At the B3LYP level, monoclinic Tl2BiP2S7 [C2/c, monoclinic] (cell and ions relaxed in r2SCAN+rVV10) (remark: it relaxed far from the starting structure) shows a calculated least direct gap of 3.31 eV.
At the PBE0 level, Ni2ZrSn [Fm-3m] shows a volume of 15.3 Å³/atom. In the lab, it shows a volume of 15.45 Å³/atom (diffraction).
At the hybrid DFT (HSE06) level, B1 burnt lime shows a calculated band gap of 5.31 eV. As measured, CaO (Fm-3m) has a band gap of 7.0 eV.
According to DFT (PBEsol), fcc copper has an isotropic shear modulus of 60.2 GPa, an isotropic Young's modulus of 161 GPa, an isotropic Poisson's ratio of 0.341, an elastic constant C11 of 210 GPa, an elastic constant C12 of 148 GPa and an elastic constant C13 of 148 GPa. Experimentally, it has a shear modulus of 45.4 GPa (polycrystal, 295 K, reviewed average of published measurements), a Young's modulus of 117 GPa (hard temper), a Poisson's ratio of 0.33 (fcc, polycrystal), a C11 of 168.4 GPa (single crystal, 300 K, adiabatic) and a C12 of 122 GPa (cubic, 298 K).
According to r²SCAN0, tetragonal LaCoGe3 [I4mm, tetragonal] has a lattice constant a of 4.343 Å and a lattice constant c of 9.758 Å. In the lab, LaCoGe3 (I4mm) shows a = 4.351, c = 9.872 Å (tetragonal BaNiSn3 type, 300 K, powder X-ray diffraction).
At the r²SCAN+D3 level, O3-LiVO2 shows a lattice constant a of 2.874 Å and a lattice constant c of 14.460 Å. In the lab, it shows a = 2.84, c = 14.7 Å (α-NaFeO2 type).
According to r²SCAN+D3, hexagonal La3CuGeSe7 [P6_3, hexagonal] has a formation energy of -1.65 eV/atom.
According to optB88-vdW, cubic AuGa2 [Fm-3m, cubic] has a bulk modulus of 63 GPa.
According to rVV10, L12 NbRh3 has an elastic constant C33 of 380 GPa, an elastic constant C44 of 174 GPa and an elastic constant C66 of 174 GPa.
At the r²SCAN+U level, rutile-type nickelous fluoride shows an elastic constant C33 of 222 GPa, an elastic constant C44 of 45.1 GPa and an elastic constant C66 of 104 GPa. In experiments on it, the C33 is 220.8 GPa (300 K, ultrasonic pulse superposition), the C44 is 46.5 GPa (300 K, ultrasonic pulse superposition) and the C66 is 99.4 GPa (300 K, ultrasonic pulse superposition).
According to hybrid DFT (HSE06), hexagonal gallium mononitride (remark: the highest of several in any direction) has a LO phonon at Γ of 753 cm⁻¹. In experiments on it, the zone-centre LO phonon is 742 cm⁻¹ (wurtzite, 298 K, E1, Raman).
At the DFT (r2SCAN) level, layered perovskite SRO214 shows a longitudinal speed of sound of 6.53 km/s, a transverse speed of sound of 3.64 km/s and a Debye temperature of 500 K. When it is measured, the Debye temperature is 410 K (calorimetric, T^3 term of the specific heat).
According to G0W0 from PBE, cubic Tl3VS4 (thallium vanadium sulfide) [I-43m, cubic] (cell and ions relaxed in r2SCAN+rVV10) has a calculated least direct gap of 2.93 eV. When Tl3VS4 (I-43m) is measured, the band gap is 1.76 eV (cubic, photoconductivity).
According to PBE0, trigonal Cs3Bi2I6Cl3 [P-3m1, trigonal] has a formation energy of -1.24 eV/atom.
According to BLYP, monoclinic nickel diphosphide has a formation energy of -0.32 eV/atom. Experiment gives it a formation enthalpy of -30.9 kcal/mol, or -0.447 eV/atom (298 K).
According to optB86b-vdW, NaCl-type calcium monoselenide has an isotropic shear modulus of 35.4 GPa, an isotropic Young's modulus of 86.5 GPa, an isotropic Poisson's ratio of 0.222, an elastic constant C11 of 120 GPa, an elastic constant C12 of 17.9 GPa and an elastic constant C13 of 17.9 GPa.